In the lab, unstrained ScCuO2 (3-layer polytype, R-3m) shows an optical gap of 3.88 eV (powder, UV-vis absorption spectra). When rhombohedral ScCuO₂ ((112̄0)-plane biaxial strain: +1%) is calculated with r2SCAN0, the theoretical lowest direct band-gap energy E_dir is 4.709 eV, the E(ε) − E(0) is 2.797 meV atom⁻¹ and the mean in-plane normal stress in the tension-positive convention is 3.515 GPa. When MgZn₂Se₃ (P6₃mc) is calculated with BLYP+SOC, the theoretical lowest direct band-gap energy E_dir is 1.448 eV. In the lab, LiNbO3 (R3c) shows a smallest direct gap of 3.9 eV (single crystal, 298 K, direct transition). We ran HSE06 on ilmenite-type LiNbO₃ and found that its theoretical lowest direct band-gap energy E_dir is 5.509 eV. We ran N12 on Rb₂LiGaF₆ (Fm3̄m) and found that its theoretical lowest direct band-gap energy E_dir is 6.786 eV. We ran CAM-B3LYP on CsCuTe (P6̄m2) and found that its theoretical lowest direct band-gap energy E_dir is 4.133 eV. We ran r2SCAN+rVV10 on BSi₂P (I4̄2d) (under 12 GPa) and found that its theoretical lowest direct band-gap energy E_dir is 0.367 eV. When wolframite-type ScTaO4 (P2/c) (-2% uniaxial strain along [100]) is calculated with revPBE0+SOC, the theoretical lowest direct band-gap energy E_dir is 6.549 eV. When CaSrNF (R3m) is calculated with HSE06, the theoretical lowest direct band-gap energy E_dir is 2.710 eV. Experimentally, Al0.5In0.5P (alloy, F-43m) has a smallest direct gap of 2.61 eV (film, 6e+17 carriers per cm³, p-type cladding layer in laser structure, photoreflectance). When InAlP₂ (P4̄m2) ((001)-plane biaxial strain: +2%) is calculated with HSE06, the theoretical lowest direct band-gap energy E_dir is 2.444 eV. We ran GW (G0W0 from r2SCAN) on Mg₅Hg₂S₆Se (Imm2) and found that its theoretical lowest direct band-gap energy E_dir is 1.875 eV. When CsRbH4N2 (Pm) (+1.5% biaxial strain in the (001) plane) is calculated with HSE06, the theoretical lowest direct band-gap energy E_dir is 3.293 eV. We ran HSE06 on Cd₂Sn₂PAs₃ (C2) and found that its theoretical lowest direct band-gap energy E_dir is 0.506 eV. We ran HSE06 on BeZnS₂ (I4̄2d) and found that its theoretical lowest direct band-gap energy E_dir is 4.153 eV and its directional harmonic mean hole mass ⟨1/mh*⟩⁻¹ is 0.446 m0. We ran optB86b-vdW on Ga₆AlAsSb₆ (Imm2) (+1% [100] uniaxial strain, lateral dimensions fixed) (remark: doubtful: the gap is so narrow that the bands may be crossed or inverted) and found that its theoretical lowest direct band-gap energy E_dir is 0.032 eV. When BeO₂ (Pa3̄) is calculated with HLE16, the theoretical lowest direct band-gap energy E_dir is 4.742 eV. In experiments on unstrained BaTiO3 (P4mm), the smallest direct gap is 3.05 eV (298 K, optical absorption). We ran HSE06 on rhombohedral BaTiO₃ ((112̄0)-plane biaxial strain: +1.6%) and found that its theoretical lowest direct band-gap energy E_dir is 4.549 eV. We ran HSE06+D3(BJ) on GaCl (Cmcm) (remark: doubtful: it relaxed to a cell whose proportions differ from the given one's by over 8%) and found that its theoretical lowest direct band-gap energy E_dir is 1.618 eV. We ran PBEsol on Ga₅P₄Sb (I4̄m2) and found that its theoretical lowest direct band-gap energy E_dir is 0.687 eV. When Al₂AsSb (R3m) (+1% [112̄0] uniaxial strain, lateral dimensions fixed) is calculated with CAM-B3LYP, the theoretical lowest direct band-gap energy E_dir is 3.711 eV. When AlBN₂ (P4̄m2) (under 2.5 GPa) is calculated with HSE06, the theoretical lowest direct band-gap energy E_dir is 4.415 eV. When Cs₂AgTaSe₄ (Fddd) (ε_[010] = -1%, uniaxial) is calculated with HSE06, the theoretical lowest direct band-gap energy E_dir is 3.104 eV. We ran optB86b-vdW on LaHf₂NbO₈ (I4̄) and found that its theoretical lowest direct band-gap energy E_dir is 3.560 eV. When In4P3Sb (I-42m) is calculated with HSE06, the theoretical lowest direct band-gap energy E_dir is 0.904 eV. When TiSi₃O₈ (P4̄) is calculated with HSE06, the theoretical lowest direct band-gap energy E_dir is 6.374 eV. When GaAlN₂ (R3m) is calculated with HSE06, the theoretical lowest direct band-gap energy E_dir is 3.883 eV. We ran HISS on TiSnS4 (P3m1) (-2% biaxial strain in the (0001) plane) and found that its theoretical lowest direct band-gap energy E_dir is 1.741 eV. When InGa₄P₅ (I4̄m2) is calculated with HSE06, the theoretical lowest direct band-gap energy E_dir is 2.223 eV. We ran HSE06 on Mg₂CdZn₂S₅ (R3m) and found that its theoretical lowest direct band-gap energy E_dir is 3.051 eV. When sulvanite Cu₃NbS₄ (P4̄3m) is calculated with HSE06, the theoretical lowest direct band-gap energy E_dir is 3.135 eV. We ran revPBE0+SOC on ScYN₂ (Pmmn) and found that its theoretical lowest direct band-gap energy E_dir is 1.712 eV. We ran HSE06 on KLaTi₂O₆ (C2/m) (ε_[010] = -2%, uniaxial) and found that its theoretical lowest direct band-gap energy E_dir is 5.120 eV. We ran rMS-RPBEl on Al₂B₃N₅ (I4̄m2) (under 5 GPa) and found that its theoretical lowest direct band-gap energy E_dir is 3.551 eV.